First-principles data

crystal & space group & method & cell volume per atom [Å³ per atom] & measured \\
\hline
hexagonal antimony trichloride & P6$_3$, no. 173 & PBEsol & 29.6 & - \\
tetragonal BaNiS$_2$ & P4/nmm, no. 129 & WC & 20.8 & volume 21.82 Å³/atom (diffraction) \\